Simulation summary

Ge4S2SeTe [Pm]; optB86b-vdW; volume: 23 Å³/atom
Cd3ZnTe4 [Amm2]; PET-OMAD-S+D3(BJ) (machine-learned potential); volume: 31 Å³/atom
Mo3InTe3 [P63/m]; r²SCAN; volume: 26 Å³/atom
YScInN3 [Imm2]; PET-OMat-S (machine-learned potential); volume: 13 Å³/atom
TiZrPTe2 [C2/m]; PBE+D3(BJ); volume: 22 Å³/atom
hafnium orthosilicate [I41/amd]; GGA-PBE; volume: 11 Å³/atom; vs measured: volume = 10.73 Å³/atom (diffraction)
Fe2AlO4 spinel; GGA-PBEsol; volume: 10 Å³/atom
scandium tantalum sulfide (ScTaS6) [Pm]; LDA; volume: 18 Å³/atom